Calculated properties

HSE06 run on Hf2N2Se in P-3m1, trigonal finished: calculated band gap = 1.4 eV
r2SCAN run on BaCe2Ir5 in R-3m, rhombohedral finished: formation energy = -0.6 eV/atom
r2SCAN run on YRu2Si2 in I4/mmm, tetragonal finished: phonon-limited resistivity at 300 K along the best direction in r2SCAN = 11.23 μΩ cm, ratio of the highest to the lowest resistivity by direction in r2SCAN = 1.67, phonon-limited resistivity at 77 K by Ziman's formula in r2SCAN = 2.05 μΩ cm, rise of the phonon-limited resistivity with temperature at 300 K in r2SCAN = 0.383 % per K, Drude lifetime of the electrons at 300 K in r2SCAN = 14.6 fs, plasma energy in r2SCAN = 4.68 eV
HSE06 run on Pb15NiS32 in C2, monoclinic finished: net magnetic moment = 0.0 μB/atom
r2SCAN+rVV10 run on PbBiGaHf2Ti3O16 in P-1, triclinic finished: density = 7.79 g/cm³, energy above competing phases = 46 meV/atom, cohesive energy = 6.13 eV/atom
DD-RSH-CAM with spin-orbit coupling run on K6Li4Ba5Mg5H30 in R3m, rhombohedral finished: calculated excess of the least direct gap over the band gap by DD-RSH-CAM = 0.35 eV
r2SCAN+rVV10 run on (311)-oriented Cu3TaTe2Se2 surface in F-43m, cubic (remark: may be polar) finished: surface energy = 0.8 J/m2
r2SCAN+rVV10 run on Pd2Se3 in Pmmn finished: formation energy = -0.3 eV/atom
a search for hops corrected in HSE06 (with a learned potential, which alone relaxed some or all structures) run on Gd2Si2O7 in Pnma, orthorhombic, ion: Cu, by: interstitial, directions: 1 finished: migration barrier for interstitial Cu along the easiest path, by HSE06 = 1.68 eV
r2SCAN+U with 3.7 eV on Mo run on CrMoO4 in I41md, u: Mo 3.7 finished: overpotential of oxygen evolution = 0.37 V, free energy of the step from OH to O = 1.38 eV, free energy of adsorbed OH = 0.91 eV
r2SCAN run on Ni2ZnAl in Fm-3m, cubic finished: formation energy = -0.5 eV/atom
rev-vdW-DF2 run on GaSbO3 in R-3, rhombohedral finished: formation energy = -1.6 eV/atom
r2SCAN run on Ta2NbC3 in Immm, orthorhombic, H_i finished: binding energy of one added H atom = -1.96 eV, volume that one added H atom takes up = 3.4 Å³, change of the cell's net moment with one H atom added = 0.00 μB
r2SCAN run on cubic perovskite SrMoO3 finished: density = 6.07 g/cm³, energy above competing phases = -7 meV/atom, cohesive energy = 5.83 eV/atom, states at Fermi level = 0.28 per eV per atom; vs experiment: density 6.12 g/cm³ (perovskite, from unit-cell volume)
r2SCAN run on (510)-oriented In2Al3P5 surface in Cmc21, orthorhombic finished: surface energy = 0.8 J/m2
r2SCAN run on orthorhombic PbO finished: calculated band gap = 2.5 eV; vs experiment: band gap 2.5 eV (orthorhombic beta)
r2SCAN run on Na3HgRu4O12 in R3, rhombohedral finished: bulk modulus = 92 GPa
r2SCAN run on CsLiB2C14 in Pmm2 finished: volume = 12 Å³/atom
RPBE run on (001)-oriented Mn3Pd6Pb surface in C2/m, monoclinic finished: adsorption energy of H by RPBE = -0.21 eV
RPA on RPBE's orbitals, for r2SCAN's lowest face run on CsCl-type IrGa in Pm-3m, cubic finished: surface energy by the RPA = 1.50 J/m²
r2SCANh run on Rb4SiO4 in I-4, tetragonal finished: calculated band gap = 3.6 eV
PBE0 run on Ba31O30(OH)Br in P1, triclinic finished: volume = 21 Å³/atom
r2SCAN, against HSE06's band edges run on Mg9Zn10SnTe20 in I-4, interstitial H finished: defect's acceptor level, above the valence-band top = 0.66 eV, defect's deepest level, from the nearer band edge = 0.66 eV, formation energy of interstitial H⁺ at the valence-band top = 1.17 eV
r2SCAN run on Sc3O in P63/mcm, hexagonal finished: bulk modulus = 87 GPa
PBEsol run on SrBiO3 in P21/c, monoclinic finished: mean surface energy of the equilibrium shape = 0.71 J/m², share of the equilibrium shape on its main form of face = 27 %, flatness of the equilibrium shape = 1.02, elongation of the equilibrium shape = 1.02, sphericity of the equilibrium shape = 0.95, formation energy of a 5 nm particle = -1.818 eV per atom
a fit to the RPA's screening (on r2SCAN's bands) run on LiAcMo6Se6S2 in P1, triclinic finished: inverse range of the screening = 1.34 Å⁻¹
r2SCAN run on SnF3 in R-3, rhombohedral finished: formation energy = -2.6 eV/atom
the study of doping limits (r2SCAN, against HSE06's band edges) run on KBa3MgTa3N8 in P21/c, monoclinic finished: p-type doping limit above the valence-band top = 1.67 eV, n-type doping limit below the conduction-band bottom = 0.97 eV, lower doping limit = 0.97 eV
r2SCAN+rVV10 run on CdIn2Zr2S8 in Imm2, orthorhombic, Cu_i finished: volume that one added Cu atom takes up = -1.1 Å³, change of the cell's net moment with one Cu atom added = 0.00 μB
PBEsol run on Sc3SnB5 in P-6m2 finished: net magnetic moment = 0.0 μB/atom
r2SCAN run on Ni2CuSi in P4/mmm, tetragonal finished: shear modulus = 58 GPa, Young's modulus = 158 GPa
r2SCAN+rVV10 run on (130)-oriented In4SnBi4 surface in I4/m, tetragonal finished: surface energy = 0.4 J/m2